Q: What does r2SCAN+rVV10 give for monoclinic Cd3Zn4O7 (Cm)?
A: The calculated widest gap near the Fermi level is 0.441 eV and the calculated gap between filled and empty levels is 0.441 eV.

Q: What does RS-DDH give for a Cu substitutional on Pb in tetragonal PbO (I4/m) (1 of 12 replaced) (remark: doubtful)?
A: The calculated widest gap near the Fermi level is 2.298 eV.
In experiments on undoped PbO (tetragonal alpha-PbO, P4/nmm), the band gap is 1.9 eV (optical measurement).

Q: What does HSE06 give for a Se substitutional on Sb in cubic CsK2Sb (Fm-3m) (1 of 8 replaced)?
A: The calculated widest gap near the Fermi level is 1.259 eV and the calculated gap between filled and empty levels is 0.000 eV.
Experimentally, CsK2Sb (cubic, Fm-3m) has a band gap of 1.0 eV (p-type photocathode).

Task: estimate the HSE06 result for a Cu substitutional on Zr (4-fold site) in tetragonal Zr3GeO8 (I-42m) (1 of 12 replaced).
Answer: calculated widest gap near the Fermi level 3.013 eV, calculated gap between filled and empty levels 2.434 eV, net spin moment of the cell 1 μB and largest spin moment on one atom 0.818 μB

Task: estimate the PBE0 result for monoclinic Pt6Pd6S23Cl (Cm) (remark: doubtful).
Answer: calculated widest gap near the Fermi level 0.800 eV and calculated gap between filled and empty levels 0.800 eV

Task: estimate the HSE06 result for tetragonal ordered Cd0.75Hg0.25Te (I-42m).
Answer: calculated widest gap near the Fermi level 1.083 eV and calculated gap between filled and empty levels 1.083 eV
In experiments on Cd0.75Hg0.25Te (alloy, F-43m), the optical gap is 1.15 eV (film, electrodeposited as x = 0.72, annealed at 300 C with Hg loss, optical absorption).

Task: estimate the HISS result for a Sn substitutional on Al in YAP (YAlO3) (1 of 8 replaced).
Answer: calculated widest gap near the Fermi level 5.376 eV, calculated gap between filled and empty levels 1.643 eV, net spin moment of the cell 1 μB and largest spin moment on one atom 0.262 μB

Q: What does r2SCAN give for a neutral Al vacancy (site 1 of 2) in triclinic HgAl2SeTe3 (P1) (35-atom host supercell)?
A: The calculated widest gap near the Fermi level is 0.487 eV and the calculated gap between filled and empty levels is 0.487 eV.

Q: What does PBE0-1/3 give for a B substitutional on C (5-fold site) in CaC2-III (C2/m) (1 of 16 replaced)?
A: The calculated widest gap near the Fermi level is 3.031 eV, the calculated gap between filled and empty levels is 3.031 eV, the net spin moment of the cell is 1 μB and the largest spin moment on one atom is 0.187 μB.

Task: estimate the HSE06 result for a Cl substitutional on O in orthorhombic MgHOF (Pnma) (1 of 8 replaced).
Answer: calculated widest gap near the Fermi level 5.829 eV and calculated gap between filled and empty levels 0.000 eV

Q: What does DD-r2SCANH give for a Bi substitutional on Si in tetragonal AgCuCdSiTe4 (I-4) (1 of 5 replaced)?
A: The calculated widest gap near the Fermi level is 0.621 eV, the calculated gap between filled and empty levels is 0.500 eV, the net spin moment of the cell is 1 μB and the largest spin moment on one atom is 0.101 μB.

Q: What does PBEsol give for H substituting for O (5-fold site) in Ca2ZrO4 (Pbam) (1 in 16)?
A: The calculated widest gap near the Fermi level is 3.847 eV and the calculated gap between filled and empty levels is 0.000 eV.

Task: estimate the r2SCAN result for a Mg substitutional on Al (next to 4 P) in monoclinic ordered Ga0.6Al0.4P0.8Sb0.2 (Cm) (1 of 6 replaced).
Answer: calculated widest gap near the Fermi level 1.021 eV and calculated gap between filled and empty levels 0.000 eV

Q: What does HSE06 give for a neutral Al vacancy in SrAlNbO5 (C2/c) (32-atom cell)?
A: The calculated widest gap near the Fermi level is 1.445 eV, the calculated gap between filled and empty levels is 1.315 eV, the net spin moment of the cell is 1 μB and the largest spin moment on one atom is 0.798 μB.

Q: What does r2SCAN give for Mo substituting for Mg in ilmenite-type MgGeO3 (R-3) (1 in 8)?
A: The calculated widest gap near the Fermi level is 3.362 eV and the calculated gap between filled and empty levels is 0.000 eV.
In experiments on undoped MgGeO3 (Pbca), the optical gap is 5.68 eV (polycrystal, 295 K, diffuse reflectance).

Task: estimate the HSE06+D3(BJ) result for a Pb substitutional on Bi (site 1 of 4) in triclinic BiBr (P-1) (1 of 16 replaced).
Answer: calculated widest gap near the Fermi level 0.505 eV, calculated gap between filled and empty levels 0.505 eV, net spin moment of the cell 1 μB and largest spin moment on one atom 0.331 μB
As measured, undoped BiBr (C2/m) has a band gap of 0.26 eV (4.2 K, scanning tunnelling spectroscopy away from step edges).